DFT results

PET-MAD-S 1.6 (machine-learned potential) run on WPdSi (Pnma, No. 62), +1% biaxial strain in the (001) plane (remark: doubtful: it relaxed to a cell whose proportions differ from the given one's by over 8%) finished: atomic volume = 14.7 Å³ per atom
MACE-MPA-0 (machine-learned potential) run on SnSi4Ge5 (R3m, No. 160), -1% biaxial strain in the (11-20) plane finished: atomic volume = 22.8 Å³ per atom
DFT-PBEsol run on MoReS6 (P4/m, No. 83) finished: atomic volume = 20.2 Å³ per atom
PET-OMat-S (machine-learned potential) run on AuBe5-type ZrNi5 (F-43m), -0.8% biaxial strain in the (111) plane finished: atomic volume = 12.3 Å³ per atom
DFT-PBEsol run on Ba2HfPbO6 (P4/mmm, No. 123) finished: atomic volume = 14.9 Å³ per atom
DFT (LDA) run on LaScO3 (P3m1) finished: atomic volume = 13.1 Å³ per atom [expt.: LaScO3 (Pnma): volume 13.31 Å³/atom (diffraction)]
DFT-PBE run on Sc2InGaN4 (Pmmm) finished: atomic volume = 11.6 Å³ per atom
PET-OMat-S (machine-learned potential) run on PbAs2S4 (Pnma, No. 62), +1.5% biaxial strain in the (010) plane finished: atomic volume = 24.4 Å³ per atom [expt.: unstrained PbAs2S4 (Pnma): volume 23.16 Å³/atom (diffraction)]
PET-MAD-S 1.6+D3(BJ) (machine-learned potential) run on Ga3AlSb4 (Pmm2, No. 25), +1.5% uniaxial strain along [010] finished: atomic volume = 28.8 Å³ per atom
DFT-PBEsol run on HfZr3O8 (Amm2, No. 38) finished: atomic volume = 11.0 Å³ per atom
PET-OMAD-S (machine-learned potential) run on Li2SnMoO6 (R-3), -1.5% biaxial strain in the (0001) plane finished: atomic volume = 10.3 Å³ per atom
DFT-PBE run on Zn2SSe (P63mc) finished: atomic volume = 21.9 Å³ per atom